DFT results

Within r²SCAN+U, MgMnB2O5 (P-1) (at a temperature of 300 K) is found to have a phonon thermal conductivity (κph) of 5.3 W m-1 K-1, a monoisotopic lattice thermal conductivity of 5.3 W m-1 K-1, a lattice thermal conductivity κL for 100 nm grains of 3.9 W m-1 K-1, a lattice thermal diffusivity (D_lat) of 2.0 mm²/s, a volumetric specific heat at constant volume of 2.61 MJ/(m³ K) and an anharmonic phonon linewidth as a percentage of phonon frequency (weighted by heat capacity) of 2.1.
Within r²SCAN with spin–orbit coupling, Pt2Ge3 (Pnma) (remark: The undoped crystal's own electrons and holes change the coefficient by 10 μV/K or more up to 10²¹ per cm³ at 300 K, up to 10²¹ at 600 K and up to 10²¹ at 900 K, and the second set's often at heavier doping and lower temperature too. Those values, of which some even have their sign reversed, hang on the overlap, and on giving electrons and holes the same relaxation time) is found to have a thermoelectric power of the undoped crystal parallel to the a axis at 300 K of 7 μV K⁻¹, a thermoelectric power of the undoped crystal parallel to the a axis at 600 K of 12 μV K⁻¹, a thermoelectric power of the undoped crystal parallel to the a axis at 900 K of 14 μV K⁻¹, a thermopower S (undoped, b direction, 300 K) of -5 μV K⁻¹, a thermopower S (undoped, b direction, 600 K) of -8 μV K⁻¹ and a thermopower S (undoped, b direction, 900 K) of -10 μV K⁻¹.
Within r2SCAN, BaHf(BO3)2 (R-3c) is found to have a highest LO frequency of the IR-active modes of 1405 1/cm.
Within r²SCAN+U, Sr2NiRhO6 (I4/m) (remark: without LO-TO splitting) is found to have a highest Γ-point phonon frequency of 693 1/cm.
Within r²SCAN and r²SCAN+rVV10, BiGa2Se4 (P4/nnc) is found to have an εs of 16.1.
Sr5As3H (P63/mcm) was studied in r²SCAN+rVV10, where its average volume per atom equals 27.1 Å^3/atom. In experiments on it, the volume is 27.93 Å³/atom (diffraction).
GaVO2 (C2/m) was studied in r²SCAN+U, where its distance between the nearest vanadium and oxygen atoms equals 1.99 Å and its distance between the nearest gallium and oxygen atoms equals 2.04 Å.
gamma-copper monobromide (F-43m) was studied in HSE06, where its ε∞ equals 4.26, its refractive index equals 2.06, its n_max − n_min equals 0.000, its reflectance R (hν < Eg) equals 0.120 and its electronic polarizability volume equals 5.62 Å³ per formula unit. When CuBr (F-43m) is measured, the electronic permittivity is 4.5 (zincblende) and the refractive index is 2.116 (at 589 nm, 298 K).